Simulation summary

CdSb₄Te₇ (P3̄m1, #164) by r2SCAN+rVV10 -> density 6.441 g/cm³, mean distance to the nearest neighbour 3.020 Å, lattice constant a 4.312 Å, lattice constant c 23.90 Å, mean distance from the Cd site to its 6 nearest neighbours 3.013 Å
PbCd₂ZnSe₄ (lead cadmium zinc selenide) (P1, #1), Cm atomic arrangement with 54% mixed pairs by HSE06 hybrid DFT -> density 5.997 g/cm³, mean distance to the nearest neighbour 2.583 Å
Pt2GeSn (Fdd2) by r2SCAN meta-GGA -> density 12.98 g/cm³, mean distance to the nearest neighbour 2.605 Å, lattice constant a 10.86 Å, lattice constant b 13.85 Å, lattice constant c 7.913 Å
MgNbOsAl intermetallic (F4̄3m, #216) by DFT (PBEsol) -> density 9.050 g/cm³, mean distance to the nearest neighbour 2.711 Å, lattice constant a 6.261 Å, mean distance from the Os site to its 8 nearest neighbours 2.711 Å
HfNiPb intermetallic (Pnma, #62) by r2SCAN meta-GGA -> density 13.12 g/cm³, mean distance to the nearest neighbour 2.644 Å, lattice constant a 6.753 Å, lattice constant b 4.022 Å, lattice constant c 8.284 Å, mean distance from the Ni site to its 9 nearest neighbours 2.816 Å
yttrium(III) chloride (P6₃/m, #176) by DFT (PBEsol) -> density 3.522 g/cm³, mean distance to the nearest neighbour 2.750 Å, lattice constant a 7.335 Å, lattice constant c 3.952 Å, mean distance from the Y site to its 9 nearest neighbours 2.805 Å; vs expt.: YCl3 (C2/m): density = 2.67 g/cm³
In₂SbTe₃ (P3̄m1, #164) by r2SCAN+rVV10 -> density 6.548 g/cm³, mean distance to the nearest neighbour 2.930 Å, lattice constant a 4.266 Å, lattice constant c 23.63 Å, mean distance from the In site to its 6 nearest neighbours 3.017 Å
Pd₃In₇ intermetallic (Im3̄m, #229), [001] axis strained uniaxially by +2.4% by r2SCAN meta-GGA -> density 8.561 g/cm³, mean distance to the nearest neighbour 2.795 Å, shortest distance from Pd to its first shell of neighbours 2.774 Å, longest distance from Pd to its first shell of neighbours 2.969 Å, mean transverse strain -0.620 %
LaPd₆As (lanthanum palladium arsenide) (P4/mmm, #123) by r2SCAN meta-GGA -> density 10.45 g/cm³, mean distance to the nearest neighbour 2.775 Å, lattice constant a 4.179 Å, lattice constant c 7.758 Å, mean distance from the As site to its 12 nearest neighbours 2.795 Å
Ni₉Cd₃CN₂ (P3̄m1, #164) by r2SCAN meta-GGA -> density 8.996 g/cm³, mean distance to the nearest neighbour 2.060 Å, lattice constant a 5.403 Å, lattice constant c 6.612 Å, mean distance from the Ni site to its 2 nearest neighbours 1.910 Å
LaEuAg₂Cu₂Ge₄ (C222, #21) by DFT (PBEsol) -> density 8.169 g/cm³, mean distance to the nearest neighbour 2.644 Å, lattice constant a 5.973 Å, lattice constant b 10.49 Å, lattice constant c 5.995 Å, mean distance from the La site to its 16 nearest neighbours 3.304 Å
TiV₂TaC₄ (titanium vanadium tantalum carbide) (P2/m, #10) by r2SCAN meta-GGA -> density 8.011 g/cm³, mean distance to the nearest neighbour 2.121 Å, lattice constant a 5.235 Å, lattice constant b 3.034 Å, lattice constant c 5.243 Å, β of the conventional cell 109.5 °
Ca₆Pt₂Au intermetallic (P3̄1m, #162) by DFT (PBEsol) -> density 4.858 g/cm³, mean distance to the nearest neighbour 2.826 Å, lattice constant a 7.003 Å, lattice constant c 6.660 Å, mean distance from the Ca site to its 3 nearest neighbours 2.855 Å
W₂Co₃Al intermetallic (P4/mmm, #123) by r2SCAN meta-GGA -> density 12.86 g/cm³, mean distance to the nearest neighbour 2.521 Å, lattice constant a 2.684 Å, lattice constant c 10.24 Å, mean distance from the W site to its 14 nearest neighbours 2.759 Å
MnZnF₄ (manganese zinc fluoride) (Pnc2, #30) by r2SCAN meta-GGA (remark: not the ground state) -> density 4.505 g/cm³, mean distance to the nearest neighbour 2.018 Å, lattice constant a 5.252 Å, lattice constant b 4.823 Å, lattice constant c 5.715 Å, shortest distance from Zn to another atom 2.007 Å
Al₂Te₂S₃ (C2/m, #12) by HSE06+D3 -> density 3.631 g/cm³, mean distance to the nearest neighbour 2.432 Å, lattice constant a 13.67 Å, lattice constant b 3.717 Å, β of the conventional cell 126.8 °, mean distance from the Al site to its 4 nearest neighbours 2.368 Å
Cu₄CdAl intermetallic (C2/m, #12) by DFT (PBEsol) -> density 8.284 g/cm³, mean distance to the nearest neighbour 2.520 Å, lattice constant a 9.023 Å, lattice constant b 2.877 Å, lattice constant c 6.511 Å, β of the conventional cell 111.0 °
sodium tetrathioarsenate (I4̄2m, #121) by r2SCAN meta-GGA -> density 2.116 g/cm³, mean distance to the nearest neighbour 2.396 Å, lattice constant a 6.256 Å, lattice constant c 10.91 Å, mean distance from the Na site to its 4 nearest neighbours 2.773 Å
Sr₂RuPd₃Ga₄ intermetallic (P4̄m2, #115) by r2SCAN meta-GGA -> density 7.386 g/cm³, mean distance to the nearest neighbour 2.686 Å, lattice constant a 4.360 Å, lattice constant c 10.34 Å, mean distance from the Ru site to its 4 nearest neighbours 2.502 Å
Hf₂Zr₆ON (Fm3̄m, #225), [110] axis strained uniaxially by -1% by r2SCAN meta-GGA -> density 8.320 g/cm³, mean distance to the nearest neighbour 2.441 Å, shortest distance from N to its first shell of neighbours 2.248 Å, longest distance from N to its first shell of neighbours 2.267 Å, mean transverse strain 0.263 %
rock-salt HfC (Fm-3m) by DFT (PBEsol) -> density 12.86 g/cm³, mean distance to the nearest neighbour 2.308 Å, lattice constant a 4.617 Å, mean distance from the Hf site to its 6 nearest neighbours 2.308 Å; vs expt.: density = 12.3 g/cm³ (cubic, 293 K), a = 4.64 Å (powder, X-ray diffraction)
TaAl₈ intermetallic (I4/mmm, #139) by DFT (PBEsol) -> density 4.540 g/cm³, mean distance to the nearest neighbour 2.786 Å, lattice constant a 8.701 Å, lattice constant c 3.834 Å, mean distance from the Al site to its 12 nearest neighbours 2.842 Å
CdScAlSe₂Te₂ (C2, #5) by r2SCAN meta-GGA -> density 4.497 g/cm³, mean distance to the nearest neighbour 2.539 Å, lattice constant a 8.373 Å, lattice constant b 12.07 Å, lattice constant c 6.018 Å, β of the conventional cell 133.5 °
Cd₂STe (R3m, #160) by DFT (PBEsol) -> density 5.449 g/cm³, mean distance to the nearest neighbour 2.599 Å, lattice constant a 4.352 Å, lattice constant c 21.43 Å, mean distance from the Cd site to its 4 nearest neighbours 2.676 Å
Ti₂CdCl₄ (titanium cadmium chloride) (C2/m, #12) by DFT (PBEsol) -> density 3.466 g/cm³, mean distance to the nearest neighbour 2.532 Å, lattice constant a 18.45 Å, lattice constant b 3.140 Å, lattice constant c 5.807 Å, β of the conventional cell 94.64 °
rubidium ferrate(VI) (Cmcm, #63) by DFT (PBEsol) -> density 3.532 g/cm³, mean distance to the nearest neighbour 1.995 Å, lattice constant a 6.192 Å, lattice constant b 10.46 Å, lattice constant c 8.441 Å, mean distance from the Rb site to its first shell of neighbours 2.852 Å
Cd2Sn2HgTe5 (P-1), P-1 order with 56% unlike pairs by DFT (PBEsol) -> density 7.605 g/cm³, mean distance to the nearest neighbour 3.012 Å, lattice constant a 7.472 Å, lattice constant b 7.484 Å, lattice constant c 11.40 Å
KSn2As2 (R-3m) by r2SCAN meta-GGA -> density 4.960 g/cm³, mean distance to the nearest neighbour 2.833 Å, lattice constant a 4.078 Å, lattice constant c 29.73 Å, mean distance from the K site to its 6 nearest neighbours 3.360 Å
Cs₃H₂F (Immm, #71) by HSE06 hybrid DFT -> density 3.779 g/cm³, mean distance to the nearest neighbour 3.096 Å, lattice constant a 4.419 Å, lattice constant b 6.267 Å, lattice constant c 13.32 Å, shortest distance from Cs to another atom 3.057 Å
V₃SeS (Cmcm, #63) by r2SCAN+D3(BJ) -> density 5.684 g/cm³, mean distance to the nearest neighbour 2.418 Å, lattice constant a 4.387 Å, lattice constant b 15.98 Å, lattice constant c 4.398 Å, mean distance from the V site to its first shell of neighbours 2.563 Å
CScMo (P3m1, #156) by r2SCAN meta-GGA -> density 5.753 g/cm³, mean distance to the nearest neighbour 2.174 Å, lattice constant a 3.163 Å, lattice constant c 15.29 Å, mean distance from the Sc site to its 3 nearest neighbours 2.237 Å
MgTiBr6 (R-3) by DFT (PBEsol) -> density 4.361 g/cm³, mean distance to the nearest neighbour 2.520 Å, lattice constant a 6.449 Å, lattice constant c 17.50 Å, mean distance from the Br site to its 2 nearest neighbours 2.584 Å